DFT results

## orthorhombic TiV₂Co₆Sn₃ in Immm, No. 71, at 16 GPa
PET-OMat-S (machine-learned potential) results
mean atomic volume: 12.7 Å³/atom

## tetragonal Ru₂Ge₃ in P4̄c2, No. 116, +1.5% biaxial strain in the (001) plane
DFT-HSE06 results
theoretical lowest direct band-gap energy E_dir: 0.650 eV
total energy per atom referenced to zero strain: 7.539 meV per atom
mean in-plane stress σ∥ (positive = tensile): 5.264 GPa
lab value: unstrained Ru2Ge3 (tetragonal high-temperature phase, P-4c2): band gap 0.34 eV (high-temperature phase, gap derived from resistivity, resistivity vs temperature)

## rhombohedral Nb₂Ti₃Mn in R3̄m, No. 166
DFT-HSE06 results
mean atomic volume: 16.0 Å³/atom

## tetragonal ScZrSi₂As₂ in P4mm, No. 99
DFT-PBEsol results
lowest Γ-point phonon frequency excluding acoustic modes (imaginary reported as negative): 83.24 cm-1

## rhombohedral hafnium tin carbide (Hf₂SnC) in R3m, No. 160
DFT-r2SCAN results
mass per unit volume: 11.67 g/cc
average nearest-neighbor distance ⟨dNN⟩: 2.472 Å
a-axis lattice constant: 3.317 Å
c lattice constant: 21.85 Å
mean bond length between the Sn site and its 13 nearest neighbours: 3.235 Å
lab value: Hf2SnC (P63/mmc): density 11.8 g/cm³

## cubic CrFeCoSi in F4̄3m, No. 216
DFT-PBEsol results
magnetic moment per atom: 0.75 μB/atom
lab value: CrFeCoSi (alloy, Fm-3m): saturation moment per atom 0.705 μB (saturation magnetization)

## vacancy-ordered double perovskite Rb2SnCl6 in Fm-3m, +1% uniaxial strain along [001]
DFT-HSE06 results
theoretical lowest direct band-gap energy E_dir: 3.863 eV
lab value: unstrained Rb2SnCl6 (Fm-3m): optical gap 4.42 eV (powder, diffuse reflectance)

## cubic HfNH in F4̄3m, No. 216
DFT-HSE06 results
remark: without LO-TO splitting
highest phonon wavenumber at q = 0 (without LO–TO splitting): 1214 cm-1

## InSbGeS4 in R3m
r2SCAN+rVV10 results
mass per unit volume: 4.674 g/cc
average nearest-neighbor distance ⟨dNN⟩: 2.626 Å
a-axis lattice constant: 3.837 Å
c lattice constant: 36.56 Å
mean first-shell distance ⟨R⟩ for the S site: 2.710 Å

## RbHgF in P4/nmm
PET-MAD-S 1.6 (machine-learned potential) results
Hill shear modulus: 7.79 GPa
Young's modulus (Voigt–Reuss–Hill average): 20.76 GPa
elastic stiffness coefficient c11: 37.88 GPa
elastic stiffness coefficient c12: 23.87 GPa
elastic stiffness coefficient c13: 12.91 GPa
elastic stiffness coefficient c33: 22.69 GPa

## RbY2TlSe4 in P-6m2
DD-r2SCANH results
theoretical lowest direct band-gap energy E_dir: 3.836 eV

## Cu2MnSiSe4 in Fmm2
PBEsol+DMFT results
theoretical band gap Eg: 1.42 eV